At the HSE06 level, Gd3Rb2S6Tl (space group C2/m, no. 12) shows a calculated electronic band gap of 2.9 eV. According to r2SCAN, Bi2HfRu2Zr (space group P-4m2, no. 115) has a D(E) averaged from about 0.2 eV below to about 0.2 eV above E_F of 1.221 states/eV per atom. According to r²SCAN+D3(BJ), Ga2In2S3Se (space group Cm, no. 8) (under biaxial strain of +2% in the (100) plane) has a calculated minimum direct band gap of 0.989 eV. According to HSE06, GaHfScZn (space group F-43m, no. 216) (remark: without LO-TO splitting) has an ω_max(Γ) of 233 cm⁻¹. At the PET-OMAD-S (machine-learned potential) level, Ga2AlAsTe3 (space group Cm) shows a bulk modulus K of 38 GPa. At the PBEsol level, Hf2N6NbTi3 (space group P-6m2, no. 187) shows a bulk resistivity at room temperature of 38 uOhm cm. According to PBEsol, HgS4Se2Zn5 (space group P3m1, no. 156) (remark: doubtful) has an average high-frequency dielectric constant of 7.220, a Tr(κ_L)/3 at 300 K of 3.224 W m-1 K-1, a κ_L (⊥ c, 300 K) of 4.197 W m-1 K-1, a lattice thermal conductivity in the c direction at 300 K of 1.276 W m-1 K-1, an isotropic average of the lattice thermal conductivity tensor at 300 K in the absence of isotopic disorder of 3.338 W m-1 K-1 and an isotropically averaged refractive index n(λ → ∞) of 2.687. According to PET-MAD-S 1.6 (machine-learned potential), CuGaLaSr (space group F-43m, no. 216) has a polycrystalline P-wave velocity of 3.400 km s⁻¹, a speed of sound (shear waves, polycrystal) of 1.721 km s⁻¹ and a Debye temperature from elastic constants of 193.3 K. According to r2SCAN, Ca7MgSSeTe6 (space group Pm, no. 6) has a crystal density of 3.355 g/cm3, a mean nearest-neighbor separation of 2.829 Å, a unit cell dimension a of 6.297 Å, a b of 10.29 Å, a c-axis length of 9.026 Å and a cell angle beta (conventional cell) of 90.06 °. According to SCAN+rVV10, NaSe2Ta (space group P-6m2, no. 187) has a cell volume per atom of 20 Å3/atom. According to AM05, Mg2P3SbSi2 (space group C2, no. 5) has a calculated minimum direct band gap of 0.950 eV. At the optB88-vdW level, CuMoNbTi (space group F-43m, no. 216) (under biaxial strain of +0.5% in the (001) plane) shows a cell volume per atom of 16 Å3/atom. At the vdW-DF2 level, RbKPdBrCl3 (space group Pm) shows a max. Γ phonon freq. (computed cell) of 281.6 cm⁻¹ and a mixing energy relative to RbKPdBr4 and RbKPdCl4 in the Pmmm structure of -0.609 meV/atom. At the HSE12 level, Cu4NbRh (space group F-43m, no. 216) (at p = 9 GPa) (remark: without LO-TO splitting) shows an ω_max(Γ) of 410 cm⁻¹. Experimentally, CdS (F-43m) has a highest zone-centre phonon of 246 cm⁻¹ (film, 4.1 nm, 100 K, in situ resonant Raman). According to r2SCAN, greenockite (CdS) (remark: without LO-TO splitting) has an ω_max(Γ) of 295 cm⁻¹. According to r2SCAN, Ti4NO (space group P2/m) (on the lattice of Ti4CO) (remark: without LO-TO splitting) has an ω_max(Γ) of 549 cm⁻¹.